LuSbS4 in C2/c | r²SCAN | theoretical density: 5.249 g/cm^3 | mean distance to the closest neighbouring atom: 2.445 Å | length of lattice vector a: 8.771 Å | b: 13.97 Å | c-axis lattice parameter: 6.203 Å | interaxial angle β in the conventional cell: 135.0 deg
InPS2Se2 in C2 | TM | m<sub>e</sub>*: 0.86 m₀
tetragonal ordered Zn<sub>0.25</sub>Cd<sub>0.25</sub>Hg<sub>0.5</sub>Te in P-42m | GGA-PBEsol | stiffness matrix element C44: 21.89 GPa | VRH Poisson's ratio: 0.340 | longitudinal sound speed in the polycrystalline material: 3.042 km/s | speed of sound (shear waves, polycrystal): 1.499 km/s | Debye temperature derived from elastic moduli: 156.7 K
orthorhombic Nb<sub>2</sub>Sn in Cmmm, lattice fixed to that of Hf<sub>2</sub>Sn | GGA-PBEsol | near-Fermi-level density of states (DOS, window half-width ≈ 0.2 eV): 0.715 states/eV per atom
orthorhombic Cu<sub>2</sub>SiS<sub>3</sub> in Cmc2<sub>1</sub>, under uniaxial strain of +2% in the [100] direction | r²SCAN | longest Si–X distance (X = first-shell neighbor): 2.249 Å | average Poisson strain: -0.549 %
Mg2Y in Fd-3m | MACE-MPA-0 (machine-learned potential) | formation energy from the elements: -0.09 eV/atom; vs observed: Mg2Y (P63/mmc): formation enthalpy = -42.61 kJ/mol (calorimetry)
orthorhombic VPSe in Immm, lattice fixed to that of NbPSe | r²SCAN | near-Fermi-level density of states (DOS, window half-width ≈ 0.2 eV): 0.463 states/eV per atom | near-E<sub>F</sub> spin polarization: 72.46 % | maximum local spin moment: 1.134 μB
cubic platinum monogermanide in P2<sub>1</sub>3 | r²SCAN | formation energy from the elements: -0.27 eV/atom; vs observed: PtGe (Pnma): formation enthalpy = -90.79 kJ/mol (direct synthesis calorimetry)
tetragonal BeGaAlSe<sub>4</sub> in I-4 | LDA | volume: 21.4 Å^3/atom
tetragonal ordered In<sub>0.5</sub>Ga<sub>0.5</sub>As<sub>0.5</sub>P<sub>0.5</sub> in P-4m2, under uniaxial strain of +0.75% in the [001] direction | GFN1-xTB (tight binding) | volume: 24.6 Å^3/atom
HfAuAg in I4mm | BEEF-vdW | near-Fermi-level density of states (DOS, window half-width ≈ 0.2 eV): 0.581 states/eV per atom | average v<sub>F</sub>: 2.361 10⁵ m/s | intraband plasma frequency ω<sub>p</sub> (isotropic average): 2.591 eV | ħω_p,ab: 2.647 eV | c-axis Drude plasma frequency: 2.473 eV | direction-averaged ρλ: 25.22 10⁻¹⁶ Ω m²
orthorhombic HfGeSi<sub>2</sub>O<sub>8</sub> in Immm | PET-OMat-S (machine-learned potential) | compression modulus: 234 GPa
monoclinic ordered K<sub>0.5</sub>Na<sub>0.5</sub>TlCl<sub>2</sub> in P2/m | GGA-PBEsol | ε<sub>s</sub>: 14.3
rhombohedral ordered Cs<sub>0.5</sub>Na<sub>0.5</sub>H in R3m | GGA-PBEsol (remark: doubtful: two programs disagree under PBEsol) | ε<sub>s</sub>: 14.8
magnetite (ferroferric oxide) in Fd-3m, under uniaxial strain of +1.5% in the [001] direction | r2SCAN+rVV10 | magnetic moment per atom: 2.00 μB per atom; vs observed: unstrained Fe3O4 (magnetite, Fd-3m): saturation moment per atom = 0.586 μB (0 K)
monoclinic Sc<sub>3</sub>Se<sub>2</sub>Te<sub>2</sub> in C2/m | optB88-vdW | near-Fermi-level density of states (DOS, window half-width ≈ 0.2 eV): 0.447 states/eV per atom
cubic LaYAgZn in F-43m | r²SCAN | electrical resistivity at 300 K: 47.9 μΩ·cm
hexagonal LiTaSe<sub>2</sub> in P-6m2 | GW (G0W0@HSE06) | calculated energy gap: 1.03 eV
monoclinic Pd<sub>2</sub>SiGe<sub>2</sub> in Cm | GGA-PBEsol | average distance from the Pd site to its 4 nearest neighbors: 2.508 Å
monoclinic HfVSi<sub>2</sub>O<sub>7</sub> in C2, pressurized to 1.5 GPa | GGA-PBEsol (remark: without LO-TO splitting) | top zone-centre optical mode: 1175 cm⁻¹
BaSnWO6 in P312, trigonal | HSE | m<sub>e</sub>*: 0.70 m₀
monoclinic MoAl in Cm | r2SCAN+rVV10 | near-Fermi-level density of states (DOS, window half-width ≈ 0.2 eV): 0.650 states/eV per atom
CsMg4SbBi2 in P4/mmm | LDA (remark: without LO-TO splitting) | top zone-centre optical mode: 267 cm⁻¹
tetragonal YCu<sub>4</sub>Zn<sub>2</sub> in I4/mmm, +2.25% equibiaxial strain in (001) | LDA | lowest ω<sub>opt</sub>(Γ) (< 0 if imaginary): 105.9 cm⁻¹